We ran PET-OMat-S (machine-learned potential) on cadmium mercury zinc sulfide (CdHgZnS$_{3}$) (Cm, monoclinic) (remark: without LO-TO splitting) and found that its highest phonon wavenumber at q = 0 (without LO–TO splitting) is 294 1/cm.

We ran r2SCAN meta-GGA on cadmium zinc oxide (CdZnO$_{2}$) (P3m1, trigonal) and found that its calculated width of the largest electronic gap close to E$_{F}$ is 0.402 eV and its calculated HOMO-LUMO gap is 0.402 eV.

When substitutional Ge on the Ga site (next to 1 Ga and 3 Se) in InGa$_{3}$Te$_{2}$Se$_{2}$ (P3m1, trigonal) (1 in 12) is calculated with PBE+D3 (remark: doubtful: the moment doesn't fit the electron count, so bands are partly filled on this k-mesh), the total magnetic moment per cell is 0.728 Bohr magnetons and the maximum site-projected spin moment is 0.143 Bohr magnetons.

We ran revPBE+D3(BJ) on Rb$_{2}$FCl (P4/mbm, tetragonal) (remark: doubtful) and found that its reciprocal of the direction-averaged inverse hole effective mass is 1.546 m_0.

When copper silver chloride (Cu$_{3}$AgCl$_{4}$) (P$\bar{4}$3m, cubic) is calculated with GFN1-xTB (tight binding), the aggregate shear-wave velocity V$_{S}$ is 1.569 km/s and the elastic-constant Debye temperature T$_{D}$ is 188.4 K.

When Se substituting for Br (site 2 of 2) in CsBrF4 (C2/m) (1 in 4) is calculated with HSE06@PBE, the calculated HOMO-LUMO gap is 2.644 eV, the total magnetic moment per cell is 1 Bohr magnetons and the maximum site-projected spin moment is 0.343 Bohr magnetons.

We ran HSE06@PBE on HfSnSi$_{2}$O$_{8}$ (I$\bar{4}$m2, tetragonal) and found that its calculated width of the largest electronic gap close to E$_{F}$ is 4.765 eV and its calculated HOMO-LUMO gap is 4.765 eV.

In experiments on Nb2O5 (C2/c), the volume is 11.91 Å³/atom (diffraction). When niobium oxide (Nb$_{2}$O$_{5}$) (Pbam, orthorhombic) is calculated with MACE-MPA-0 (machine-learned potential), the volume is 17.7 A^3/atom.

When the (10$\bar{1}$0) surface of cinnabar-type HgSe (P3$_{1}$21, trigonal) (13.5 Å film) is calculated with HSE06 hybrid DFT, the CBM depth below vacuum is 4.53 eV.

We ran DFT-LDA on the (010) surface of monoclinic Ga$_{2}$Se$_{3}$ (5.8 Å film) and found that its VBM depth below vacuum is 5.63 eV.

We ran DFT (PBEsol) on palladium platinum cobalt oxide (PdPt$_{2}$Co$_{3}$O$_{6}$) (C2/m, monoclinic) and found that its minimum distance between any two atoms is 1.881 angstrom.

When Y$_{3}$SbAs$_{2}$ (Immm, orthorhombic) is calculated with r2SCAN meta-GGA, the calculated band gap is 0.00 eV.

When As$_{4}$S$_{3}$Se$_{3}$ (Cm, monoclinic) is calculated with PET-OMat-S+D3(BJ) (machine-learned potential), the minimum optical phonon frequency ω$_{min}$ at the Γ point (imaginary modes negative) is 54.58 1/cm.

When the neutral I vacancy (4-fold site) in barium iodide (BaI$_{2}$) (P31m, trigonal) (27-atom cell) is calculated with DFT (PBEsol), the total magnetic moment per cell is 1.002 Bohr magnetons and the maximum site-projected spin moment is 0.027 Bohr magnetons.

When the (0001) surface of C40 CrSi$_{2}$ (P6$_{2}$22, hexagonal) (6.3 Å film) is calculated with CHGNet 0.3.0 (machine-learned potential), the surface energy is 0.57 J/m².

In experiments on ZrTiO4 (orthorhombic, Pbcn), the density is 5.15 g/cm³ (theoretical density from unit cell). When zirconium titanium oxide (ZrTiO$_{4}$) (I$\bar{4}$m2, tetragonal) is calculated with DFT (PBE), the unit-cell parameter a is 3.912 angstrom, the c lattice constant is 10.25 angstrom, the density is 4.299 g/cc, the average distance from each atom to its closest neighbor is 1.995 angstrom and the minimum distance between any two atoms is 1.982 angstrom.

When the (010) surface of Ga$_{3}$AlP$_{2}$As$_{2}$ (Cm, monoclinic) (9.9 Å film) is calculated with MS2, the VBM depth below vacuum is 5.44 eV.

In experiments on SiO2 (quartz, P3121), the band gap is 9.0 eV (approximate). When SiO$_{2}$ (P6$_{3}$22, hexagonal) is calculated with HSE06@PBE, the calculated width of the largest electronic gap close to E$_{F}$ is 7.238 eV and the calculated HOMO-LUMO gap is 7.238 eV.

We ran MACE-MPA-0 (machine-learned potential) on ZnGeSn$_{2}$O$_{6}$ (R3, rhombohedral) and found that its volume is 12.6 A^3/atom.

When the (010) surface of SiGeO$_{4}$ (Cmmm, orthorhombic) (15.5 Å film) is calculated with LAK, the CBM depth below vacuum is 5.31 eV.

We ran r2SCAN meta-GGA on ZrPtS4 (Imma) and found that its heat of formation is -1.04 eV per atom.

We ran GFN1-xTB (tight binding) on Al$_{2}$AsP (Pmc2$_{1}$, orthorhombic) and found that its volume is 21.4 A^3/atom.

When SiCO4 (C2221) is calculated with DFT (PBE), the calculated band gap is 6.49 eV.

When substitutional As on the C site (site 2 of 3) in SiC (C2, monoclinic) (1 in 15) is calculated with DFT (PBE), the unit-cell parameter a is 4.410 angstrom, the cell length b is 14.00 angstrom, the c lattice constant is 3.110 angstrom, the average bond length at the dopant site (4 nearest neighbors) is 2.332 angstrom and the volumetric strain based on volume per atom is 5.165 %.